DFT results

Formula & Space group & Case & Theory & Computed band gap [eV] & measured \\
\hline
fluorite titania & - & - & DFT-HSE06 & 2.63 & TiO2 (phase not stated): band gap 3.1 eV (298 K) \\
CuPt-ordered InAlP$_{2}$ & - & - & PBE0@PBE & 2.68 & Al0.5In0.5P (alloy, F-43m): smallest direct gap 2.69 eV (film, 5 K) \\
cubic barium tin oxide & - & - & AM05 & 0.24 & band gap 3.1 eV (perovskite) \\
TlInTe5 & I-4 & I-4 order with 100% unlike pairs & r2SCAN+D3(BJ) & 0.48 & - \\